{"formula": "CsErZnTe3", "sg": "Cmcm", "xc": "HSEsol", "remark": "4f levels left out", "calculated band gap [eV]": 2.0, "expt.": "band gap 2.12 eV (orthorhombic, approximate)"}
{"formula": "YAP (AlYO3)", "xc": "r2SCAN0", "calculated band gap [eV]": 8.6}
{"formula": "Nb2MnO6", "sg": "Pbcn", "xc": "HSE", "calculated band gap [eV]": 3.8}
{"formula": "SnCsI3", "sg": "Pnma", "xc": "HSEsol", "remark": "it relaxed far from the starting structure", "calculated band gap [eV]": 0.9}
{"formula": "Pb2KCl5", "sg": "P21/c", "xc": "B3LYP", "calculated band gap [eV]": 4.8, "expt.": "band gap 4.79 eV (monoclinic)"}
{"formula": "zinc-blende InAs", "sg": "F-43m", "case": "on the r2SCAN+rVV10 structure", "xc": "B3LYP", "calculated band gap [eV]": 0.5, "expt.": "band gap 0.36 eV"}
{"formula": "rock salt PbTe", "case": "on the r2SCAN+rVV10 structure", "xc": "CAM-B3LYP", "calculated band gap [eV]": 3.3, "expt.": "band gap 0.31 eV (rock salt, 300 K)"}
{"formula": "Mn2CaO4 marokite", "xc": "GGA-PBE", "calculated band gap [eV]": 1.8}
{"formula": "Cu2O(SO4)", "sg": "C2/m", "xc": "PBE0", "calculated band gap [eV]": 4.3}
{"formula": "α-quartz-type GaAsO4", "xc": "AM05", "calculated band gap [eV]": 3.5}
{"formula": "orthorhombic BaI2", "sg": "Pnma", "xc": "rev-vdW-DF2", "calculated band gap [eV]": 3.2}
{"formula": "Al2SrO4", "sg": "P21", "case": "on the r2SCAN structure", "xc": "B3LYP", "calculated band gap [eV]": 6.3, "expt.": "optical gap 6.5 eV (onset of fundamental absorption in VUV spectra)"}
{"formula": "Ga4BaSe7", "sg": "Pc", "case": "on the r2SCAN+rVV10 structure", "xc": "an optimally tuned hybrid with spin-orbit coupling", "calculated band gap [eV]": 3.0, "expt.": "band gap 2.64 eV"}
{"formula": "beta-PbO2", "xc": "HSE06, corrected for spin-orbit coupling", "calculated band gap [eV]": 0.3, "expt.": "optical gap 1.7 eV (β)"}
{"formula": "Na2ZnGe2Se6", "sg": "I4/mcm", "case": "on the r2SCAN+rVV10 structure", "xc": "LC-ωPBE", "calculated band gap [eV]": 6.9, "expt.": "Na2ZnGe2Se6 (tetragonal): band gap 2.36 eV"}
{"formula": "CdP4", "sg": "P21/c", "case": "on the r2SCAN structure", "xc": "G0W0@PBE", "calculated band gap [eV]": 0.9, "expt.": "band gap 0.91 eV"}